Computed values

With GGA-PBE, we obtain for the (100) surface of GeSc2Te4 in I-4m2 (5.9 Å film) a mean distance to the nearest neighbour of 2.784 Å, a distance between the film's outermost nuclei of 3.757 Å and a shortest distance between two atoms of 2.752 Å.
Calculations on the (100) surface of Pd3Pt2 in C2/m (4.0 Å film) with GGA-PBE yield a mean distance to the nearest neighbour of 2.689 Å, a distance between the film's outermost nuclei of 3.055 Å and a shortest distance between two atoms of 2.671 Å.
Calculations on MnNb in Cmmm with GGA-PBE (remark: without LO-TO splitting) yield a highest zone-center phonon frequency of 267 cm-1.
Calculations on V_O^{0} (3-fold site) in SnSiO4 in Cmmm (24-atom cell) with GGA-PBE yield a computed widest gap near the Fermi level of 2.060 eV and a computed gap between filled and empty levels of 2.060 eV.
Calculations on a free-standing 2D crystal of BiSbTe3 with AM05 (remark: doubtful) yield an ionization energy of 5.0 eV.
Calculations on Si2GeC in P-4m2 with PET-OMat-S (machine-learned potential) yield a shear modulus (Hill average) of 52.37 GPa, a Young's modulus (Hill average) of 136.1 GPa, a Poisson's ratio (Hill average) of 0.300, a longitudinal speed of sound in a polycrystal of 6.931 km/s, a transverse speed of sound in a polycrystal of 3.708 km/s and an elastic Debye temperature of 496.2 K.
Calculations on BiSb3S2Te4 in Cm with PET-OMAD-S (machine-learned potential) yield a formation energy of -0.2 eV/atom.
With AM05, we obtain for the (11-20) surface of GeSiCSn in P3m1 (7.4 Å film) an electron affinity of 4.1 eV.
Calculations on V_Si^{0} in NbTa3C3Si in Immm (32-atom cell) with r²SCAN yield a mean outward shift of the defect site's first shell of neighbours of -0.118 Å and a largest shift of a host atom of 0.154 Å.
With GGA-PBE, we obtain for K_Cs in tetragonal CsHF2 (1 in 8) a substitution energy of 0.1 eV.
As measured, NbN (P-6m2) has a volume of 10.44 Å³/atom (diffraction). Calculations on WC-type NbN with SevenNet-0 (machine-learned potential) yield a volume of 11 Å³/atom.
Calculations on Al3Ni2Co in Cmmm with GGA-PBE yield a lattice constant a of 4.085 Å, a lattice constant b of 12.27 Å, a lattice constant c of 2.862 Å, a density of 5.957 g/cm³, a mean distance to the nearest neighbour of 2.484 Å and a shortest distance between two atoms of 2.475 Å.
Calculations on TiNiAl4 in Amm2 with rSCAN yield a density of states within about 0.2 eV of the Fermi level of 0.490 states/eV per atom.
With GGA-PBE, we obtain for Mg_Al (site 1 of 2) in AlGaN2 in P3m1 (1 in 8) a lattice constant a of 3.184 Å, a lattice constant c of 10.33 Å, a mean distance from the doped site to its 4 nearest neighbours of 2.047 Å and a change in volume per atom of 1.293 %.
Calculations on V_Sc^{0} in AgScO2 in P6_3/mmc (32-atom cell, from the pure elements) with MACE-MPA-0 (machine-learned potential) yield a formation energy of 12.0 eV.
Calculations on a free-standing 2D crystal of Ag2ReCl6 in R-3 (1 layer) with r²SCAN yield an ionization energy of 6.7 eV.
With LDA, we obtain for AlGaAsP in I2_12_12_1 a shear modulus (Hill average) of 46.14 GPa, a Young's modulus (Hill average) of 116.9 GPa, a Poisson's ratio (Hill average) of 0.267, a Vickers hardness (empirical estimate) of 6.967 GPa, a longitudinal speed of sound in a polycrystal of 6.042 km/s and a transverse speed of sound in a polycrystal of 3.408 km/s.
In experiments on TaBiO4 (P-1), the band gap is 2.77 eV (powder, UV-visible diffuse reflectance). Calculations on TaBiO4 in I4_1/amd with HSE06@PBE yield a computed smallest direct gap of 4.526 eV.
With PET-MAD-S 1.6 (machine-learned potential), we obtain for MgZn2-type Re2Zr a formation energy of -0.4 eV/atom.
With PBE+D3(BJ), we obtain for a sheet of BiSbSe3 in R3m (3 layers) (remark: doubtful) an ionization energy of 5.2 eV.
With optB88-vdW, we obtain for the (100) surface of LiC in Immm (5.4 Å film) an electron affinity of 2.6 eV.
Experimentally, W (Im-3m) has a mean surface energy of 2.765 J/m². Calculations on the (111) surface of W in Im-3m (3.6 Å film) with GGA-PBEsol yield a surface energy of 3.9 J/m2.
Measurements on NiTe (P63/mmc) find a volume of 18.15 Å³/atom (diffraction). With PBE+D3(BJ), we obtain for NiTe in R-3m a volume of 20 Å³/atom.
With r²SCAN, we obtain for the (11-20) surface of ZnMgO2 in P3m1 (9.8 Å film) an electron affinity of 3.4 eV.
With AM05, we obtain for the (11-20) surface of RbLaO2 in R-3m (7.5 Å film) an ionization energy of 2.8 eV.
With revPBE+D3(BJ), we obtain for the (100) surface of Ag3Mg in I4/mmm (4.1 Å film) a computed band gap of 0.0 eV.
Calculations on Al4P2S3 in P-6m2 with GGA-PBE yield a volume of 19 Å³/atom.
Calculations on the (111) surface of L12 Pt3Zn in Pm-3m (6.7 Å film) with GGA-PBE yield a density of states within about 0.2 eV of the Fermi level of 0.972 states/eV per atom.
With GGA-PBEsol, we obtain for the (001) surface of delta′-Ti2N (4.4 Å film) a mean distance to the nearest neighbour of 2.077 Å, a distance between the film's outermost nuclei of 2.516 Å and a shortest distance between two atoms of 2.073 Å.
Calculations on the (11-20) surface of CuPt-ordered In2PAs (8.5 Å film) with PBE+D3 yield an electron affinity of 3.9 eV.
Calculations on the (111) surface of NiCu3 in Pm-3m (4.1 Å film) with r²SCAN yield a work function of 4.9 eV.
With MACE-MPA-0 (machine-learned potential), we obtain for V substituting for Mo in W2MoSi6 in C222 (1 in 4) a substitution energy of -0.2 eV.